The (100) surface of V₃K₂O₈ fresnoite (outermost layer O, subsurface K, from the bulk band edges) was studied in HSE06, where its ionization energy equals 6.25 eV.
Li at the Be position (Li_Be) in BeAg₂SiSe₄ (I4̄) was studied in r2SCAN with HSE06 band edges, where its unpaired electrons (charge 0) equals 1 and its unpaired electrons (charge -1) equals 0.00.
Within HSE06, the (0001) surface of Mn2TiS6 (P-3m1) (ending in S over Mn, S and S, from the bulk band edges) is found to have an electron affinity of 5.57 eV.
Within HSE06, the (011) surface of monoclinic SnK₂Cl₆ (outermost layer KCl, subsurface 4 Cl, from the bulk band edges) is found to have an ionization energy of 8.06 eV.
Experimentally, Ta7BiO19 (P-6c2) has a volume of 12.43 Å³/atom (diffraction). Ta₇BiO₁₉ (P6̄c2) was studied in r²SCAN, where its volume equals 12.5 Å³/atom.
Within r²SCAN, the (113) surface of HgCu₂SiSe₂S₂ (Fmm2) (outermost layer a half-occupied layer of Se, subsurface Cu and, on the other side, outermost layer a half-occupied layer of Se, subsurface Si) is found to have a mean surface energy of 0.44 J/m² and a mean tensile surface stress averaged over directions of 0.5 N/m.
The (311̄) surface of In₃Rh₂Y₂ (C2/m) (outermost layer Rh, subsurface Y) was studied in r²SCAN, where its work function equals 3.76 eV.
Within r²SCAN, the (001) surface of CuNiY₂ (Amm2) (outermost layer Y, subsurface Cu) is found to have a work function of 2.81 eV.